formula, space group, case, observed, method, remark, result
AlIn₂N₇Sc₄, Imm2, "neutral vacancy on the nitrogen sublattice (site 2 of 7), 28-atom supercell", -, HSE06, -, calculated maximum gap around the Fermi energy 1.536 eV; calculated HOMO-LUMO energy gap ΔEHL 0.000 eV
BeHg₃S₄, I-42m, "(100) facet, 8.4 Å thick film", -, N12, -, electron affinity 5.04 eV
Cd₅Hg₆Se₄Te₈Zn, Fmm2, -, -, PBEsol, -, volume per atom 31.8 Å3/atom
La₃N₃O₄Si₂, I-4m2, "neutral interstitial copper atom, 60-atom supercell, referenced to the pure elements", -, PBEsol, -, E_form 5.14 eV
IrPd₃, I4/mmm, "neutral interstitial oxygen atom, 32-atom supercell", -, HSE06, -, DOS near EF (about ±0.4 eV) 0.869 states/eV per atom
rhombohedral In₂O₃, -, -, volume = 12.61 Å³/atom (diffraction), r2SCAN, -, volume per atom 12.8 Å3/atom
Hf4ZnN3, P63/mmc, "Mg substituting for Zn, 1 in 6", -, BEEF-vdW, doubtful: it includes the strain energy of another functional's geometry, ΔE_sub 0.56 eV
LaY3Co2In2, Cm, -, -, vdW-DF2, doubtful: it includes the strain energy of another functional's geometry, mixing energy relative to La₂CoIn and Y₂CoIn in the Cmcm structure 15.14 meV atom⁻¹
MnO₆Y₂Zn, C2/m, "antimony dopant on a manganese site, on 1 of 4 sublattice sites", -, PBEsol, doubtful: two programs disagree under PBEsol, ΔE_sub 2.40 eV
Al₆Cu₇, R-3m, -, -, PET-OMat-S (machine-learned potential), without LO-TO splitting, top zone-centre optical mode 404 1/cm
Zr4CoPt, I422, "(100) surface, 13.0 Å film", -, HSE06, -, DOS near EF (about ±0.2 eV) 0.888 states/eV per atom
Nb3S4, P-3m1, "sheet, 2 layers", -, r2SCAN+D3(BJ)-ATM+SOC, -, DOS near EF (about ±0.2 eV) 0.275 states/eV per atom